First-principles data

HSE06, corrected for spin-orbit coupling run on monoclinic Ba6SbB3S12 [No. 14] finished: calculated Eg = 3.40 eV
r2SCAN with independent particles and r2SCAN's gap, at long wavelengths run on BeTe [F-43m], on the r2SCAN structure finished: refractive index = 2.67, birefringence = 0.000 [expt.: refractive index = 2.65 (at 589 nm)]
BLYP run on monoclinic K3GdF6 [No. 14] (remark: the highest of several in any direction) finished: zone-center LO phonon frequency = 409 cm^-1
r2SCAN-L run on orthorhombic PrNi [No. 63] finished: enthalpy of formation = -0.28 eV atom⁻¹ [expt.: formation enthalpy = -56.2 kJ/mol (CrB type)]
r2SCAN+D4 run on cubic EuF2 [No. 225] finished: unit-cell edge length a = 5.795 Å [expt.: a = 5.808 Å (fluorite type (C1))]
DFT (r2SCAN) run on α-TiPd finished: volume = 15.6 Å³ per atom [expt.: TiPd (Pm-3m): volume = 16.08 Å³/atom (diffraction)]
r2SCAN+rVV10 run on tetragonal BiOBr [P4/nmm] finished: highest Γ phonon frequency (with NAC) = 526 cm^-1
DFT (r2SCAN) run on B27 FeB finished: enthalpy of formation = -0.25 eV atom⁻¹ [expt.: formation enthalpy = -71.1 kJ/mol, or -0.368 eV/atom (298 K)]
PET-OMATPES (a learned potential that was trained on r2SCAN), at its own relaxed structure and not DFT's run on B2 ZrRu [Pm-3m] finished: volume = 17.4 Å³ per atom [expt.: volume = 17.21 Å³/atom (diffraction)]
HSE06+D3 run on tetragonal Na3MoO4Cl [No. 129] finished: calculated direct band gap = 6.10 eV
HSE06 with spin-orbit coupling run on orthorhombic Li2SiO3 [No. 36], structure relaxed at the r²SCAN level finished: calculated direct band gap = 7.50 eV
RPBE run on portlandite Ca(OH)2 finished: unit-cell edge length a = 3.691 Å, c-axis lattice parameter = 5.676 Å [expt.: a = 3.593 Å (portlandite, cadmium iodide type)]
r2SCANh run on Bi12SiO20 [I23] finished: B0 = 65 GPa [expt.: bulk modulus = 63 GPa (powder, synchrotron X-ray diffraction under pressure)]
DFT (r2SCAN) run on cubic GdB6 [No. 221] finished: enthalpy of formation = -0.49 eV atom⁻¹
HSEsol run on diamond-cubic Ge [Fd-3m] finished: highest Γ phonon frequency (with NAC) = 307 cm^-1 [expt.: zone-centre LO phonon = 298 cm⁻¹ (diamond, 290 K)]
RPBE run on monoclinic NaCrSi2O6 [No. 15] finished: enthalpy of formation = -2.30 eV atom⁻¹